Simulation summary

SmHfTaO6 (space group P212121, no. 19) / HSE / D_calc: 8.72 g/cc / energy relative to the most stable decomposition products: 14 meV per atom
Hf3ZrSi2 (space group Cmmm, no. 65) / r²SCAN / formation energy: -0.80 eV atom⁻¹
V2SiO4 (space group Pmma, no. 51) / r²SCAN / formation energy: -2.62 eV atom⁻¹
Hf2Ta4C5 (space group C2/c, no. 15) / r²SCAN / V/N: 12.5 Å³/atom
Na8Al6Si6O25 (space group P23, no. 195) / r²SCAN / net magnetic moment μ: 0.00 μB/atom
BaCu3O4 (space group Cmmm, no. 65) / r2SCAN+U+rVV10 / D_calc: 5.55 g/cc / energy relative to the most stable decomposition products: 24 meV per atom
GaTeI (space group Pnnm, no. 58) / r2SCAN+D4 / V/N: 35.5 Å³/atom
TlLa4AlTiTa4O20 (space group P-1, no. 2) / r²SCAN / modulus of rigidity: 32 GPa / modulus of elasticity: 79 GPa
Zr11N12 (space group P-3m1, no. 164) / r²SCAN / formation energy: -1.85 eV atom⁻¹
Sr3Sn4Se (space group I4/mcm), (211) surface / r2SCAN+rVV10 / γ_surf: 0.78 J/m^2
TlS (space group Immm, no. 71) / r2SCAN+rVV10 / V/N: 30.3 Å³/atom [lab value: TlS (I4/mcm): volume 25.76 Å³/atom (diffraction)]
Zr2Ge3 (space group Pmmn, no. 59) / r²SCAN / incompressibility: 122 GPa
AlSb (11-20) surface (space group P63mc, no. 186) / r²SCAN / ionization potential (IP): 5.20 eV [lab value: AlSb (phase not stated): ionisation energy 5.22 eV (photothreshold)]
Hf4TaC4N (space group C2/m) / r²SCAN / V/N: 12.0 Å³/atom
WTe2S2O15 (space group P-1) / r2SCAN+D4 / V/N: 12.5 Å³/atom
Sc5Ti4N7 (space group R-3m, no. 166), dilute O impurity / r²SCAN / ΔH_sol(O on N site): -7.28 eV / solution energy of O on the N site at saturation: -0.27 eV / relaxation volume of O on the N site: -1.3 Å^3
NdTe3 (space group P21/m, no. 11) / r2SCAN+D4 / formation energy: -0.98 eV atom⁻¹
CdTe3 (11-22) surface (space group P-3m1, no. 164) / r2SCAN+rVV10 (remark: perhaps lowered by a distortion) / γ_surf: 0.12 J/m^2
La5Bi3O12 (space group P212121, no. 19) / r2SCAN+U / net magnetic moment μ: 0.00 μB/atom
Ag4TeSe5 (space group I4/m) / r²SCAN / formation energy: -0.08 eV atom⁻¹
SiSe2 (space group P21/c, no. 14) / r²SCAN / D_calc: 3.38 g/cc / energy relative to the most stable decomposition products: -526 meV per atom / cohesive energy (E_coh): 3.77 eV atom⁻¹ [lab value: SiSe2 (Ibam): density 3.65 g/cm³; SiSe2 (phase not stated): cohesive energy 3.61 eV per atom (heats of formation)]
LiCuCdSiSe2S2 (space group C2, no. 5) / r2SCAN+rVV10 / net magnetic moment μ: 0.00 μB/atom
BeZnSn2As4 (space group I-4, no. 82) / r²SCAN / V/N: 23.7 Å³/atom
Bi2Ti2O7 (space group P212121, no. 19) / r²SCAN / D_calc: 7.27 g/cc / energy relative to the most stable decomposition products: 19 meV per atom / cohesive energy (E_coh): 5.49 eV atom⁻¹